Simulation summary

Within HISS+SOC, Ba₃Zr₂SnO₉ [P-3m1] is found to have a calculated band gap of 6.29 eV.
ZrS [P4/nmm] (+2% (001) biaxial strain, out-of-plane dimension fixed) was studied in LDA (VWN), where its calculated band gap equals 0.00 eV. Experiment gives unstrained ZrS (NaCl type, Fm-3m) a band gap of 0 eV (a metal, no gap).
Within HSE06, MoCu [Amm2] is found to have a calculated band gap of 0.00 eV.
V₈Ir [I4/mmm] was studied in HSEsol, where its calculated band gap equals 0.00 eV.
ordered In₀.₂Ga₀.₈P₀.₈Sb₀.₂ [R3m] was studied in r²SCAN, where its calculated band gap equals 0.20 eV.
Within PBEsol, FePTe [P2₁/c] (in the FeAsTe lattice) is found to have a calculated band gap of 0.55 eV.
Ba2H3Br [P-3m1] was studied in DD-RSH-CAM, where its calculated band gap equals 3.95 eV.
Within HSE06, BaAu3In [I4mm] is found to have a calculated band gap of 0.00 eV.
BiVO₄ [I4₁/a] (in the YVO₄ lattice) was studied in r²SCAN, where its calculated band gap equals 2.09 eV.
CdCu₂Zn₄ [I4/mmm] was studied in LDA, where its calculated band gap equals 0.00 eV.
Within evGW@r²SCAN, NaLiAu2F8 [C2/m] (+2.4% biaxial strain in the (001) plane) is found to have a calculated band gap of 8.11 eV.
cubic SrF2 [Fm-3m] (started as Pnma) was studied in optB88-vdW (remark: doubtful: a label or description may not fit the structure that was computed), where its calculated band gap equals 6.84 eV.
Within M06-HF, Sc₂InN₃ [C2/m] is found to have a calculated band gap of 7.63 eV.
Within HSE06, Rb₂NaInCl₄ [P2/m] (in the Rb₂NaInBr₄ lattice) is found to have a calculated band gap of 4.13 eV.
Within optB88-vdW, CsBi₂F₇ [Cmmm] (+0.75% uniaxial strain parallel to [001]) is found to have a calculated band gap of 3.70 eV.
Within TASK, Co₄PtAl₅ [P4/mmm] is found to have a calculated band gap of 0.00 eV.
Within HSE12, cubic BaSi₂ is found to have a calculated band gap of 0.52 eV. Measurements on BaSi2 (Pnma) find a band gap of 1.24 eV (diffuse reflectance).
Within r²SCAN, Rb2AuCuSe2 [C2/m] (+2% uniaxial strain along [001], other dimensions held) is found to have a calculated band gap of 1.74 eV.
AgCu₂SbO₄ [I-42m] was studied in HSE06, where its calculated band gap equals 0.15 eV.
K₂NbSbO₆ [Fm-3m] (in the K₂NbBiO₆ lattice) was studied in DSH, where its calculated band gap equals 3.97 eV.
SrMg₂Cu₂ [I4/mmm] was studied in HSE06, where its calculated band gap equals 0.00 eV.
Within HSE06, LuNi₃Cu₂ [P6/mmm] is found to have a calculated band gap of 0.00 eV.
Within r²SCAN+rVV10, orthorhombic Bi₂SiO₅ [Cmc2₁] (+3.6% shear deformation between [001] and [010]) is found to have a calculated band gap of 3.21 eV.
LiZnPO₄ [I-4] was studied in HSE06, where its calculated band gap equals 6.18 eV.